When PdTe2 (P-3m1) (+1.6% (0001) biaxial strain) is calculated with GGA-PBEsol, the electrical resistivity at 300 K is 19.0 μΩ-cm. Experiment gives unstrained PdTe2 (CdI2 type, P-3m1) a resistivity of 60 μΩ cm (ceramic, 300 K, electrical resistivity).
We ran GGA-PBEsol on B2 RuAl (Pm-3m) (+2.4% (001) biaxial strain) and found that its electrical resistivity at 300 K is 7.4 μΩ-cm. When unstrained RuAl (Pm-3m) is measured, the resistivity is 14.3 μΩ cm (polycrystal, 300 K, van der Pauw).
When WSi (P-6m2) is calculated with GGA-PBEsol, the electrical resistivity at 300 K is 14.1 μΩ-cm.
We ran GGA-PBEsol on LuAuGe (P6_3mc) (at a pressure of 4 GPa) (remark: doubtful) and found that its electrical resistivity at 300 K is 61.9 μΩ-cm. When LuAuGe (P63mc) at ambient pressure is measured, the resistivity is 90 μΩ cm (polycrystal, 300 K).